formula  space group  system  method  remark  result  experiment
C8H10  Pbca  (100) biaxial strain, ε = -4.5%  HSE06+D3  doubtful: two programs disagree under rVV10  c 6.652 Å  C8H10 (Pbca): a = 5.953, b = 16.743, c = 7.059 Å (150 K, diffraction, on the paper's own axes)
C12H32N2O9  C2  -  rVV10  doubtful  c 11.74 Å  a = 10.073, b = 7.394, c = 12.194 Å (120 K, X-ray diffraction, on the paper's own axes)
K2MoOCl5  I4mm  -3% uniaxial strain along [100]  r2SCAN  -  c 9.528 Å; volumetric mass density 2.680 g/cm3; mean nearest-neighbour distance 2.476 Å; shortest bond length from Cl to its first coordination sphere 2.396 Å; maximum first-shell Cl–neighbour separation r_max 2.533 Å; strain averaged over the two transverse directions 0.867 %  -
Ba2SeH2  I4/mmm  under uniaxial strain of -1.6% in the [100] direction  HSE06  -  c 13.89 Å; volumetric mass density 4.935 g/cm3; mean nearest-neighbour distance 2.792 Å; shortest bond length from Ba to its first coordination sphere 2.621 Å; maximum first-shell Ba–neighbour separation r_max 2.634 Å; strain averaged over the two transverse directions 0.298 %  -
scheelite CaWO4  -  (100) biaxial strain, ε = +3%  r2SCAN  -  c 11.70 Å; volumetric mass density 5.884 g/cm3; mean nearest-neighbour distance 1.914 Å; shortest bond length from O to its first coordination sphere 1.794 Å; maximum first-shell O–neighbour separation r_max 1.808 Å; out-of-plane strain normal to (100) -2.446 %  unstrained CaWO4 (scheelite, I41/a): a = 5.25, c = 11.39 Å, density 6.06 g/cm³ (298 K)
H3Te2  P1  -  rev-vdW-DF2  doubtful  c 7.123 Å  -
chalcopyrite CuGaS2  I-42d  under uniaxial strain of +1.5% in the [100] direction  HSE06  -  c 10.48 Å; volumetric mass density 4.302 g/cm3; mean nearest-neighbour distance 2.304 Å; shortest bond length from Cu to its first coordination sphere 2.332 Å; maximum first-shell Cu–neighbour separation r_max 2.333 Å; strain averaged over the two transverse directions -0.349 %  unstrained CuGaS2 (chalcopyrite, I-42d): a = 5.347, c = 10.474 Å (298 K), density 4.38 g/cm³ (298 K)
Mn2Au5  C2/m  non-spin-polarized  r2SCAN  -  c 6.001 Å; volumetric mass density 16.10 g/cm3; mean nearest-neighbour distance 2.488 Å  -